First-principles data

CPbSSi [R3m, No. 160] | HSEsol | calculated electronic band gap 1.06 eV
Mg3O4Zn [Cmmm, No. 65] | PBEsol | calculated max. energy gap near EF 3.327 eV | calculated occupied-unoccupied gap 3.327 eV
MoS4Ta [Cm, No. 8], two-dimensional crystal, 1 layer | revPBE | mean density of states in a window of roughly ±0.2 eV centred on EF 0.441 states/eV per atom
Al4As3F3 [Cm] | PBE | conduction-band effective mass 0.20 m₀
AgAl5Cu4 [Cm, No. 8], (010) surface, 8.2 Å film | SevenNet-0 (machine-learned potential) | surface energy per unit area 0.93 J m-2
Pd4Se3Te5 [R3, No. 146] | PBEsol | formation energy per atom -0.32 eV per atom
CSiV2 [R-3m, No. 166], (11-20) surface, 8.6 Å film | PBE | mean density of states in a window of roughly ±0.2 eV centred on EF 0.756 states/eV per atom
CoNiSi4 [Pmmn, No. 59] | PBEsol | mean density of states in a window of roughly ±0.4 eV centred on EF 0.189 states/eV per atom
NbSe8W3 [Pmm2, No. 25], neutral Se-site vacancy (V_Se) (site 4 of 4), 24-atom cell | GFN1-xTB (tight binding) (remark: doubtful: the average over energy may be far from the value at the Fermi level itself, and can even change the other way) | mean density of states in a window of roughly ±0.4 eV centred on EF 0.200 states/eV per atom
rock-salt CZr [Fm-3m, No. 225] | PBE | mean density of states in a window of roughly ±0.4 eV centred on EF 0.159 states/eV per atom
ReSTe [I-4m2, No. 119], neutral Te-site vacancy (V_Te), 24-atom cell | PBE0 (remark: doubtful) | net spin magnetisation per cell 0.500 μB | max. atomic spin moment ms 0.406 μB
Nb2SSe3, two-dimensional crystal | rSCAN (remark: doubtful) | mean density of states in a window of roughly ±0.4 eV centred on EF 0.634 states/eV per atom
O7Sc2SiTi [Cm, No. 8], (010) surface, 8.6 Å film | LDA | surface energy per unit area 1.46 J m-2
delta-AuSn | MACE-MPA-0 (machine-learned potential) | cell volume per atom 23.8 Å³/atom; vs expt.: volume = 22.35 Å³/atom (diffraction)
Se2Sn [P6_222, No. 180] | PBE | formation energy per atom -0.15 eV per atom; vs expt.: Se2Sn (P-3m1): formation enthalpy = -124.7 kJ/mol (298 K)
chalcopyrite As2BeSn, In replacing Sn (In_Sn), 10% In | r²SCAN | calculated max. energy gap near EF 0.999 eV | calculated occupied-unoccupied gap 0.000 eV
A15 IrMo3, Ni replacing Ir (Ni_Ir), 1 in 8 | rSCAN | mean density of states in a window of roughly ±0.4 eV centred on EF 1.033 states/eV per atom
cubic BSb, (110) surface, 3.7 Å film | PBEsol | surface energy per unit area 1.10 J m-2
B20 CoSi, Sb replacing Si (Sb_Si), 1 in 16 | PBE | lattice parameter a 4.483 Å | average nearest-neighbor distance at the 13-coordinate dopant site 2.649 Å | lattice volume change on a per-atom basis 2.838 %
Ti3CrFe4S8 [P-3m1] | LDA (remark: doubtful: it includes the strain energy of another functional's geometry) | formation energy per atom -0.91 eV per atom
CrN3Sr3 [P6_3/m, No. 176], (0001) surface, 10.5 Å film | PBE (remark: doubtful) | E_vac − E_VBM 2.50 eV
CrN2Ti [P4/mmm, No. 123], (110) surface, 4.2 Å film | PBE | surface energy per unit area 1.15 J m-2
GaIn2O6Sc [R3, No. 146], neutral In-site vacancy (V_In) (site 1 of 2), 40-atom cell | PBE | calculated max. energy gap near EF 2.053 eV | calculated occupied-unoccupied gap 0.067 eV
KNaNbO6Ta [R3m, No. 160] | PBEsol (remark: doubtful: the cell and its end members may not have kept one structure) | mixing energy relative to K2TaNbO6 and Na2TaNbO6 in the R3m structure 2.184 meV atom⁻¹